Computed values

Formula, Space group, System, Functional, Cell volume per atom [Å^3/atom], expt.
CV₂, P3̄m1, under biaxial strain of -1% in the (112̄0) plane, r2SCAN, 10.6, unstrained CV2 (Pbcn): volume 10.99 Å³/atom (diffraction)
Co₂ZrSb₂, P3̄m1, -, PET-OMAD-S (machine-learned potential), 17.9, -
SnAl₂SrO₆, P3̄m1, -, LDA, 11.9, -
C₁₇H₂₂B₁₀, P1̄, at a pressure of 1.5 GPa, optPBE-vdW, 8.5, "C17H22B10 (P-1) at ambient pressure: volume 9.63 Å³/atom (293 K, diffraction)"
μ-phase Ni₆Ta₇, -, -, EAM (force field), 14.2, -
NiMoNb₂Ti₂, P4mm, -, r2SCAN, 15.8, -
AlCo₃Mo₂, Cmmm, -, MACE-MPA-0 (machine-learned potential), 12.6, -
CTe₂, Pbcn, -, PET-MAD-S 1.6+D3(BJ) (machine-learned potential), 33.2, -